Simulation summary

TaRhRuCu (F-43m) by HISS → density of states within about 0.2 eV of the Fermi level 0.436 states/eV per atom, mean Fermi velocity 6.085 10⁵ m/s
rock salt InAs, -1% isotropic strain within the (001) plane by GFN1-xTB (tight binding) (remark: without LO-TO splitting) → highest zone-center phonon frequency 224 cm⁻¹ [lab value: unstrained InAs (F-43m): highest zone-centre phonon = 216.3 cm⁻¹ (Raman line scan)]